zirconium silicate (space group F-43m) ((110) in-plane biaxial strain of -1.5%, no out-of-plane cell relaxation) was studied in SevenNet-0 (machine-learned potential) (remark: without LO-TO splitting), where its highest zone-center phonon equals 1087 cm⁻¹. Experiment gives unstrained ZrSiO4 (zircon, tetragonal, I41/amd) a highest zone-centre phonon of 1008 cm⁻¹ (Raman spectroscopy). Within PBEsol+SOC, BaIn2Al2 (space group Imm2) is found to have a computed band gap of 0.00 eV. Ta3NbO10 (space group Amm2) (under uniaxial strain of +1.5% in the [100] direction) was studied in CHGNet 0.3.0 (machine-learned potential), where its volume equals 18.2 Å³ per atom. fluorite-type CoSi2 (space group Fm-3m) (+1.6% biaxial strain in the (001) plane) was studied in LDA, where its density of states within about 0.2 eV of the Fermi level equals 0.341 states/eV per atom, its mean Fermi velocity equals 7.446 10⁵ m/s, its energy relative to the unstrained cell equals 4.750 meV/atom and its mean in-plane stress, positive in tension equals 3.843 GPa. hafnium silicate (space group Imm2) (constrained to the GeSiO4 lattice) was studied in r²SCAN, where its computed band gap equals 4.90 eV. When unstrained HfSiO4 (amorphous) is measured, the band gap is 6.0 eV. tetragonal PbTiO3 (space group P4mm) (+2.4% biaxial strain in the (001) plane) was studied in r²SCAN+rVV10, where its volume equals 12.6 Å³ per atom. Measurements on unstrained PbTiO3 (P4mm) find a volume of 12.62 Å³/atom (298 K, diffraction). Within r²SCAN, ceria (CeO2) (under uniaxial strain of +4.5% in the [111] direction) is found to have a computed band gap of 2.11 eV. As measured, unstrained CeO2 (Fm-3m) has a band gap of 3.15 eV. LiNbS3 (space group R-3) (under uniaxial strain of -1.5% in the [1-100] direction) was studied in HSE06@PBE, where its computed smallest direct gap equals 2.077 eV. Within LDA, Mo2SSe2Te (space group P3m1) ((0001) in-plane biaxial strain of +1.5%, no out-of-plane cell relaxation) is found to have an electron effective mass of 0.65 electron masses. CaCuOS (space group Pmmm) was studied in SCAN, where its mean Fermi velocity equals 6.658 10⁵ m/s. Within GGA-PBEsol, Sr2HfTiO6 (space group P4mm) ((001) in-plane biaxial strain of +3%) is found to have a volume of 13.5 Å³ per atom. Pb4S2SeTe (space group P3m1) was studied in LDA, where its lowest optical phonon at the zone centre (negative if imaginary) equals 22.15 cm⁻¹. Sr2Fe2O5 (space group P4/mmm) (collinear AFM, moments changing sign from one (100) plane to the next) was studied in GGA-PBE, where its density of states within about 0.2 eV of the Fermi level equals 0.302 states/eV per atom, its spin polarisation near the Fermi level equals -64.11 %, its largest spin moment on one atom equals 3.527 μB and its energy relative to the ferromagnetic start equals 86.48 meV per Fe atom. Measurements on Sr2Fe2O5 (Pnma) find an ordered moment of 4.5 μB (for Fe, 77 K). Na2MnNiO4 (space group I-4m2) (-2.4% biaxial strain in the (100) plane) was studied in PET-OMat-S (machine-learned potential), where its volume equals 10.2 Å³ per atom. Within GGA-PBEsol, LiMg (space group P4/mmm) is found to have a volume of 19.9 Å³ per atom. Within PBE+U, LiAgCoF4 (space group P2) is found to have a magnetic moment of 0.21 μB per atom. GeSi5N8 (space group Pm) (uniaxial ε_[010] = +2%, ε_⊥ = 0) was studied in GGA-PBE, where its mean distance to the nearest neighbour equals 1.756 Å, its shortest distance from Ge to its first shell of neighbours equals 1.828 Å and its longest distance from Ge to its first shell of neighbours equals 1.853 Å. Within GGA-PBEsol, Sr2InPO6 (space group Fm-3m) is found to have a lowest optical phonon at the zone centre (negative if imaginary) of -104.4 cm⁻¹ and a mean electronic relative permittivity of 4.245. germanium nitride (space group P31c) ((0001) in-plane biaxial strain of -2.4%) was studied in GGA-PBE (remark: doubtful), where its hole mass (harmonic mean over directions) equals 1.516 m_e and its energy relative to the unstrained cell equals 16.11 meV/atom. Within GGA-PBEsol, a sheet of HfSnS4 is found to have an electron affinity of 6.26 eV. Within PET-OMat-S (machine-learned potential), AlTaO4 (space group Pbcn) (+1% uniaxial strain along [010]) is found to have an energy relative to the unstrained cell of 0.964 meV/atom and a uniaxial stress, positive in tension of 3.005 GPa. CdZnSe2 (space group R3m) ((0001) in-plane biaxial strain of +4.5%, no out-of-plane cell relaxation) was studied in Stillinger-Weber (force field), where its lowest optical phonon at the zone centre (negative if imaginary) equals 73.20 cm⁻¹. KAg2PS4 (space group I-42m) ((100) in-plane biaxial strain of +3%, no out-of-plane cell relaxation) was studied in B3LYP, where its computed band gap equals 2.53 eV. When unstrained KAg2PS4 (I-42m) is measured, the optical gap is 2.92 eV (at an unstated temperature, from a Tauc plot). hafnium carbide (space group P6_3mc) was studied in GGA-PBE (remark: doubtful), where its mean electronic relative permittivity equals 14.25.